compound	space group	measured	functional	remark	result
NaCrSi2O6 pyroxene	-	-	BEEF-vdW	-	formation energy from the elements -2.49 eV atom⁻¹
ceria (CeO2)	-	volume = 13.19 Å³/atom (295 K, diffraction)	revTPSS	-	V/N 13.4 Å³ per atom
Li2B4O7	I41cd	formation enthalpy = -3390 kJ/mol (298.15 K, National Bureau of Standards selected thermochemical value)	r2SCAN+rVV10	-	formation energy from the elements -2.62 eV atom⁻¹
Tb3Fe5O12	Ia-3d	-	PBE	4f levels left out	theoretical lowest direct bandgap 0.75 eV
EuSe2	I4/mcm	saturation moment per atom = 2.333 μB (tetragonal, single crystal, in a saturating field, 2 K, isothermal magnetisation)	rev-vdW-DF2	in its own antiferromagnetic order	net magnetic moment μ 0.00 μB per atom
hcp Dy	P63/mmc	a = 3.59, c = 5.65 Å (293 K)	optB86b-vdW	-	length of lattice vector a 3.558 angstrom; c 5.556 angstrom
NaOsO3	Pnma	-	BEEF-vdW	-	isotropic modulus of rigidity 90.3 GPa; E (polycrystalline average) 227 GPa; Poisson's ratio of a randomly oriented polycrystal 0.255; C11 270 GPa; C12 72.2 GPa; C13 133 GPa
MgAl2O4 spinel	-	bulk modulus = 202 GPa (spinel, adiabatic)	PBEsol	-	bulk modulus 190 GPa
C15 ZrCo2	Fd-3m	-	r2SCANh	-	spin moment of zirconium 0.53 μ_B; spin moment of cobalt 1.60 μ_B
alpha-BeO	-	shear modulus = 162 GPa, Young's modulus = 350 GPa (wurtzite, ceramic), Poisson's ratio = 0.201 (isotropic average of measured elastic constants), C11 = 461 GPa (bromellite), C12 = 126.5 GPa (single crystal, 300 K), C13 = 88.48 GPa (single crystal, 300 K)	optB86b-vdW	-	isotropic modulus of rigidity 157 GPa; E (polycrystalline average) 378 GPa; Poisson's ratio of a randomly oriented polycrystal 0.206; C11 437 GPa; C12 120 GPa; C13 84.1 GPa
A15 Nb3Pb	Pm-3n	volume = 18.96 Å³/atom (diffraction)	r2SCAN+D3	-	V/N 18.9 Å³ per atom
rutile NiF2	P42/mnm	a = 4.65, c = 3.08 Å (rutile)	r2SCANh	-	length of lattice vector a 4.642 angstrom; c 3.061 angstrom